AlGaNP (P3m1), (11-20) slab, 3.5 Å thick | PBEsol | conduction band minimum below the vacuum level 3.18 eV
molybdenum sulfide selenide (P-3m1), nanosheet, 2 monolayers | PBE+D3(BJ) | mean nearest-neighbour (NN) spacing 2.446 angstrom | thickness d from the bottommost to the topmost atom 9.540 angstrom | mean interlayer d-spacing 6.354 angstrom
MoWS2Te2 (P-6m2), neutral missing Mo atom, 24-atom supercell, elemental reference states | MACE-MPA-0 (machine-learned potential) (remark: doubtful: it includes the strain energy of another functional's geometry) | formation energy 1.85 eV
gallium(II) selenide (P63/mmc) | revPBE+D3(BJ) | density of states within about 0.2 eV of the Fermi energy 0.298 states/eV per atom
Sn2GeSi9 (P31m), neutral Si vacancy (next to 1 Ge, 1 Si and 2 Sn), 36-atom cell, from the pure elements | r2SCAN+rVV10 (remark: doubtful) | formation energy 1.74 eV
AlGaInSb3 (P3m1), neutral missing Al atom, 24 atoms per supercell | r2SCAN | mean radial displacement of the defect's first coordination shell (positive outward) -0.502 angstrom | maximum displacement of a host atom from its unrelaxed position 2.047 angstrom
TiO2(B) (C2/m), (001) surface, 12.7 Å film | Buckingham (force field) | γ_surf 1.04 J/m2; vs experiment: TiO2 (rutile, P42/mnm): mean surface energy = 2.2 J/m² (anhydrous surface)
Ga4In4Sb7As (Pm) | PBE | mean Sb–neighbor distance (4 nearest neighbors) 2.781 angstrom | mean As–neighbor distance (4 nearest neighbors) 2.658 angstrom
Co2Cu2Al (I4/mmm) | PBE | density of states within about 0.2 eV of the Fermi energy 0.983 states/eV per atom | spin polarisation of the electronic states near the Fermi level -62.34 % | maximum local spin moment 0.694 μB
Nb2Hf2C2PN (I4/mmm), neutral missing P atom, 32-atom supercell, elemental reference states | PET-OMat-S (machine-learned potential) | formation energy -0.25 eV
NbSe2, sheet, under -0.75% of biaxial strain in its plane | LDA | work function Φ 5.74 eV
TlAlSSe (R3m), (11-20) surface, 7.3 Å film | PET-OMAD-S (machine-learned potential) | γ_surf 0.20 J/m2
TaCo2Al (P4/mmm), (110) surface, 7.9 Å film | r2SCAN (remark: doubtful: it includes the strain energy of another functional's geometry) | γ_surf 2.59 J/m2
InScLi2O4 (I-4m2), (100) slab, 10.6 Å thick | PBEsol | mean nearest-neighbour (NN) spacing 2.100 angstrom | extent of the slab's atomic coordinates along the surface normal 8.847 angstrom | minimum interatomic distance 2.010 angstrom
Cs2Mg2Br3I3 (P-6m2), neutral Cs vacancy (site 2 of 2), 30-atom cell | PBEsol (remark: doubtful: the moment doesn't fit the electron count, so bands are partly filled on this k-mesh) | net magnetic moment of the simulation cell (spin only) 0.627 μB | maximum local spin moment 0.047 μB
SnPb4Se4Te (R3m) | PBEsol | formation energy per atom -0.49 eV/atom
cubic perovskite SrFeO3 (Pm-3m), La substituting for Sr, 25% La | HSEsol | net magnetic moment of the simulation cell (spin only) 17 μB | maximum local spin moment 3.817 μB
SnZrHfSe6, neutral missing Hf atom in a sheet, 36-atom supercell, elemental reference states | PBEsol | formation energy 7.24 eV
InGaN2 (Pmc21), neutral N vacancy (site 2 of 2), 32-atom cell | PBE | calculated largest energy gap near the Fermi level 1.489 eV | calculated HOMO-LUMO energy gap ΔEHL 0.000 eV; vs experiment: In0.5Ga0.5N (alloy, wurtzite, P63mc): band gap = 1.75 eV (film, 295 K, optical absorption)
Ga2SeS (Pmn21), (100) surface, 3.7 Å film | HSE06@PBE | conduction band minimum below the vacuum level 4.44 eV
Nb2Ta2AsP3 (Cm) | r2SCAN | a-axis lattice constant 11.99 angstrom | length of lattice vector b 3.369 angstrom | unit-cell parameter c 6.700 angstrom
Bi2Sb4Se6Te3 (C2/m), sheet, 1 layer | PBE+D3(BJ) | cleavage energy Ecl 0.41 J/m2
powellite (calcium molybdate) | PBE | a-axis lattice constant 5.289 angstrom | unit-cell parameter c 11.57 angstrom; vs experiment: a = 5.23, c = 11.44 Å
Cu4ICl3 (P-43m) | PBEsol | double refraction (ne − no) 0.000